First-principles data

Task: estimate the EAM (force field) result for CuAu3 [Pmmn, #59] (biaxial ε_∥ = +0.8%, (001) plane).
Answer: atomic volume 15.3 A^3/atom
In the lab, unstrained CuAu3 (Pm-3m) shows a volume of 15.58 Å³/atom (diffraction).

Task: estimate the PET-MAD-S 1.6+D3(BJ) (machine-learned potential) result for Sn4Se5S3 [Pm, #6].
Answer: atomic volume 25.0 A^3/atom

Task: estimate the DFT (PBEsol) result for GaTi3N2 [P63/mmc, #194].
Answer: atomic volume 11.5 A^3/atom

Q: What does DFT (LDA) give for ScFeC2 [Amm2] (+1.6% biaxial strain in the (001) plane)?
A: The atomic volume is 10.1 A^3/atom.